Calculated properties

Fe [Fm-3m, no. 225], (111)-oriented surface, 9.8-Å-thick slab by r²SCAN (remark: doubtful) → work function 5.22 eV; vs expt.: Fe (Im-3m): work function = 4.81 eV ((111) face)